Zr$_3$As(110) slab in P4$_2$/n | RPBE | adsorption energy of H by RPBE -0.78 eV
chalcopyrite CuBS$_2$ | the study of doping limits (r2SCAN, against HSE06's band edges) | p-type doping limit above the valence-band top -0.72 eV | n-type doping limit below the conduction-band bottom 1.49 eV | lower doping limit -0.72 eV
Fe$_8$PdGa$_7$Te$_8$O$_{48}$ in C2 | HSE06 hybrid DFT (remark: the magnetic order is undecided) | net moment 0.1 μB/atom
kesterite copper zinc tin selenide | r2SCAN meta-GGA | computed least direct gap 0.07 eV; vs experiment: band gap 1.05 eV (single crystal, electrolyte electroreflectance)
CsCuO(110) slab in I4/mmm | r2SCAN+rVV10 | surface energy 0.3 J/m2
LiMg$_{15}$ in P$\bar{6}$m2 | r2SCAN meta-GGA | bulk modulus 38 GPa
Li$_2$B$_2$Se$_5$(112) slab in Cmcm | r2SCAN+rVV10 | surface energy 0.2 J/m2
G-phase Hf$_6$Co$_{16}$Ge$_7$(311) slab | r2SCAN+rVV10 | surface energy 2.6 J/m2
hexagonal Ga3Pd2Ce in P6/mmm, hexagonal, (10-10) facet | RPBE | adsorption energy of C by RPBE 2.251 eV | adsorption energy of CH3 by RPBE 0.67 eV | adsorption energy of C less that of CH3 by RPBE 1.58 eV
LiCa7(O2)8 in P1 | r2SCAN0 | energy of formation -1.9 eV/atom
IrCuGe$_{24}$Si$_{32}$P$_6$ in P1 | r2SCAN meta-GGA | density 3.86 g/cm³ | energy above competing phases 100 meV/atom | cohesive energy 4.26 eV/atom
MnIrO$_4$ in Cmmm | r2SCAN+rVV10 | volume 10 Å³/atom
In5Ge in Cmmm | r2SCAN+rVV10 (remark: with most of the surface rearranged) | elongation of the equilibrium shape 1.06 | flatness of the equilibrium shape 1.05 | mean surface energy of the equilibrium shape 0.458 J/m² | formation energy of a 5 nm particle 0.190 eV per atom
CaNbO$_4$ in P2$_1$/c | r2SCAN+U, scaled to measurement | energy of Mn²⁺'s emission from r2SCAN+U 1.56 eV
cementite-type Pd$_3$P | r2SCAN, harmonic | lowest optical phonon at Γ (negative if imaginary) by r2SCAN -9 cm⁻¹ | highest phonon at Γ without the LO shift by r2SCAN 407 cm⁻¹ | lowest phonon among the waves that double the cell (negative if imaginary) by r2SCAN 28 cm⁻¹ | most imaginary phonon (negative, or 0 if there is none) by r2SCAN -9 cm⁻¹ | top of the phonon spectrum by r2SCAN 407 cm⁻¹
ZrNb$_2$SiC in Cmcm | r2SCAN meta-GGA | net moment 0.0 μB/atom
high-temperature germanium(IV) selenide | r2SCAN+rVV10 | computed band gap 1.9 eV; vs experiment: band gap 2.74 eV (at an unstated temperature)
Zr$_4$NbGa$_3$(100) slab in I4/mcm | r2SCAN meta-GGA | work function 3.7 eV
SrGaGe$_2$(10$\bar{1}$2) slab in P$\bar{3}$m1 | r2SCAN+rVV10 | surface energy 0.6 J/m2
Sc$_2$Pd$_3$Ga(11$\bar{2}$0) slab in P$\bar{3}$m1 | r2SCAN meta-GGA | surface energy 1.2 J/m2
ordered Sb$_2$Se$_{2.625}$S$_{0.375}$ in P$\bar{1}$, Sn-for-Se substitution | r2SCAN+rVV10, against HSE06's band edges | defect's donor level, below the conduction-band bottom 0.80 eV | defect's acceptor level, above the valence-band top 1.10 eV | defect's deepest level, from the nearer band edge 0.68 eV | peak of the defect's emission 0.63 eV | defect's classical barrier to capture 0.31 eV
Pb2TiO4 in Pmn21, no spin | r2SCANh | computed least direct gap 4.02 eV | density 7.01 g/cm³
Ta$_4$NbGe$_3$(110) slab in I4/mcm | RPA, on RPBE's structures | adsorption energy of CO in the RPA -2.76 eV
ZrCo3B2 in P6/mmm, (11-20) surface | r2SCAN meta-GGA | surface energy 2.9 J/m2